Benchmark for CuBS2 (I-42d)

Band gap
- lab: 3.61 eV (optical gap, at an unstated temperature, by diffuse reflectance, on a powder)
- calculated, evGW0@r²SCAN: 2.50 eV
- calculated, mBJ: 2.29 eV
- calculated, GLLB-SC: 3.06 eV
- calculated, GGA-PBE: 1.74 eV
- calculated, GW (G₀W₀@r²SCAN): 2.43 eV
- calculated, PBE0: 3.47 eV
- calculated, HSE06: 2.76 eV
- calculated, WC: 1.64 eV
- calculated, PBEsol+D3(BJ): 1.82 eV
- calculated, HLE17: 2.82 eV
- calculated, DD-RSH-CAM with spin-orbit coupling: 3.08 eV
- calculated, GGA-PBEsol: 1.63 eV
- calculated, GW (G₀W₀@PBEsol): 2.41 eV
- calculated, LDA: 1.63 eV

Lattice constant a
- lab: 5.044 Å (powder X-ray diffraction)
- calculated, GGA-PBEsol: 4.946 Å
- calculated, GGA-PBE: 5.031 Å
- calculated, HSE06: 5.025 Å
- calculated, r²SCAN: 4.988 Å

Lattice constant c
- lab: 8.947 Å (powder X-ray diffraction)
- calculated, GGA-PBE: 9.074 Å
- calculated, GGA-PBEsol: 9.012 Å
- calculated, HSE06: 8.948 Å
- calculated, r²SCAN: 9.037 Å